DFT results

According to optB88-vdW, fluorite-type PtSn₂ [Fm-3m] (biaxial ε_∥ = +0.75%, (111) plane) has a V/N of 23.6 A^3/atom. Experiment gives unstrained PtSn2 (Fm-3m) a volume of 22.19 Å³/atom (diffraction).

According to PET-OMat-S+D3(BJ) (machine-learned potential), hexagonal W₂MoSe₆ [P-6m2] (at 1.5 gigapascals) has a V/N of 19.9 A^3/atom.

At the PET-MAD-S 1.6 (machine-learned potential) level, B19 MoRh (uniaxially strained by +2.4% along [100]) shows a V/N of 14.7 A^3/atom.

According to DFT-r2SCAN, trigonal Sn₃Ge₁₂Pb [P3m1] (uniaxially strained by -0.5% along [11-20]) has a V/N of 26.1 A^3/atom.

At the DFT-PBEsol level, Hf3Zr3PtSb2 [P-62m] (+1% biaxial strain in the (0001) plane) shows a V/N of 21.2 A^3/atom.

At the PET-OMat-S (machine-learned potential) level, Fe2Pd4SeS3 [Cm] shows a V/N of 15.0 A^3/atom.

According to r²SCAN+rVV10, tetragonal carbon dioxide [P4₂/mnm] (P42/mnm before relaxation) (remark: doubtful) has a V/N of 13.5 A^3/atom. When CO2 (Pa-3) is measured, the volume is 14.82 Å³/atom (150 K, diffraction).

According to GAM, orthorhombic In₄PAsSb₂ [Aem2] (at 1.5 gigapascals) has a V/N of 32.0 A^3/atom.

At the DFT-r2SCAN level, Hf4CdC3 [P63/mmc] shows a V/N of 15.0 A^3/atom.

According to PET-OMat-S (machine-learned potential), orthorhombic Ti₄GeN₂ [Cmcm] (uniaxially strained by -1.5% along [100]) has a V/N of 12.4 A^3/atom.

According to DFT-r2SCAN, rhombohedral Sr₂PtAl [R3m] has a V/N of 34.1 A^3/atom.

According to rVV10, monoclinic C₅H₈S₃ [C2/c] has a V/N of 11.5 A^3/atom.